Calculated properties

ScCuZnAl (F-43m) by hybrid DFT (HSE06) (remark: without LO-TO splitting) → highest zone-center phonon frequency 266 cm⁻¹
Mn3Fe2Pt (P3m1, no. 156) by MACE-MPA-0 (machine-learned potential) (remark: not the ground state) → formation energy 0.05 eV per atom
CaFe2Si2 (I4/mmm, no. 139), at p = 2 GPa by DFT (r2SCAN) → lattice constant a 3.837 Å, lattice constant c 10.43 Å, density 4.498 g/cm³, mean distance to the nearest neighbour 2.482 Å, mean distance from the Si site to its 4 nearest neighbours 2.358 Å [measured: CaFe2Si2 (I4/mmm) at ambient pressure: a = 3.939 Å (powder X-ray diffraction)]
Ag3InSnBi (R3) by PET-OMAD-S (machine-learned potential) → volume 21.7 Å³ per atom
Ca2TaO4 (I4/mmm, no. 139), cell parameters taken from Sr2TaO4 by DFT (r2SCAN) → density of states within about 0.2 eV of the Fermi level 0.425 states/eV per atom
In3GaGe4O14 (R-3m, no. 166) by hybrid DFT (HSE06) → formation energy -1.70 eV per atom
C40 TiSi2 (P6_222, no. 180), at p = 1.5 GPa by PBEsol+DMFT → calculated band gap 0.00 eV [measured: TiSi2 (face-centred orthorhombic, Fddd) at ambient pressure: band gap 0 eV (a metal, no gap)]
ZrMn6GaPb5 (P-6m2, no. 187) by DFT-PBEsol (remark: not the ground state) → transverse speed of sound in a polycrystal 2.364 km/s, elastic Debye temperature 301.7 K
Zr4InCdC2 (P-6m2, no. 187) by r2SCAN-L → density of states within about 0.2 eV of the Fermi level 0.551 states/eV per atom
C10H10Br4 (P2_1/c, no. 14) by HSE06+D3(BJ) → calculated smallest direct gap 3.989 eV
RbTlZn2Bi2 (P-3m1) by hybrid DFT (HSE06) → calculated band gap 0.00 eV
GeS2 (I-42d) by MACE-MPA-0 (machine-learned potential) → volume 25.3 Å³ per atom [measured: volume 22.88 Å³/atom (diffraction)]
InBi3STe5 (Cm, no. 8) by hybrid DFT (HSE06) → calculated smallest direct gap 1.460 eV, hole mass (harmonic mean over directions) 0.686 m_e
LaY5Bi6 (C2/m, no. 12), -1.6% uniaxial strain parallel to [100] by DFT (r2SCAN) → density of states within about 0.4 eV of the Fermi level 0.125 states/eV per atom, energy relative to the unstrained cell 1.943 meV/atom, uniaxial stress, positive in tension -1.164 GPa
MnFe2Ni (P4/mmm, no. 123), -1.6% (001) biaxial strain by vdW-DF-cx (remark: doubtful) → density of states within about 0.2 eV of the Fermi level 1.113 states/eV per atom, mean Fermi velocity 3.088 10⁵ m/s, spin polarisation near the Fermi level 3.54 %, largest spin moment on one atom 1.697 μB
beta-CsPbBr3, +1.2% (001) biaxial strain by DFT-PBEsol → hole mass (harmonic mean over directions) 0.194 m_e, energy relative to the unstrained cell 1.158 meV/atom, mean in-plane stress, positive in tension 0.422 GPa [measured: unstrained CsPbBr3 (Pnma): hole mass 0.24 m_e (single crystal, angle-resolved photoelectron spectroscopy)]